Calculated properties

According to r²SCAN, tetragonal Fr2InBr5 in P4/mmm has a net magnetic moment μ of 0.00 μ_B/atom.
According to PBE, ullmannite-type IrSbSe in P213 has a net magnetic moment μ of 0.00 μ_B/atom.
At the PBEsol level, orthorhombic Ti2NiP2 in Pmn21 shows a net magnetic moment μ of 0.00 μ_B/atom.
According to r²SCAN+rVV10, monoclinic Tl4BaSnTe4 in P2/m has a net magnetic moment μ of 0.00 μ_B/atom.
At the r²SCAN+rVV10 level, trigonal ordered MoTe1.25Se0.75 in P3m1 shows a net magnetic moment μ of 0.00 μ_B/atom.
At the r²SCAN level, monoclinic LiRuSe2 in Cm shows a net magnetic moment μ of 0.00 μ_B/atom.
According to r²SCAN+U, rhombohedral Ba3Fe3O6(BO3)2 in R-3m (remark: the magnetic order is undecided) has a net magnetic moment μ of 0.40 μ_B/atom.
According to r²SCAN, AgBa2ScO4 in P4/mmm has a net magnetic moment μ of 0.00 μ_B/atom.
At the PBE level, NiTi2S4 in C2/m shows a net magnetic moment μ of 0.00 μ_B/atom.
According to r²SCAN+rVV10, orthorhombic Ba2LuInSe5 in Cmc21 has a net magnetic moment μ of 0.00 μ_B/atom.
At the HSE06 level, tetragonal KCuF4 in I4/mcm shows a net magnetic moment μ of 0.00 μ_B/atom.
At the PBE level, cubic ordered Cs0.5Rb0.5 in Fm-3m shows a net magnetic moment μ of 0.00 μ_B/atom.
According to HSE06, trigonal NaP2N3H2 in P31m has a net magnetic moment μ of 0.00 μ_B/atom.
At the HSEsol level, SrCuSeF in P4/nmm shows a net magnetic moment μ of 0.00 μ_B/atom.
At the r²SCAN level, orthorhombic K2Zn2Te3 in Amm2 shows a net magnetic moment μ of 0.00 μ_B/atom.
Experimentally, EuGa4 (I4/mmm) has a saturation moment per atom of 1.4 μB (BaAl4-type tetragonal, single crystal, in a saturating field, 2 K, isothermal magnetisation). According to r²SCAN, EuGa4 in I4/mmm has a net magnetic moment μ of 1.39 μ_B/atom.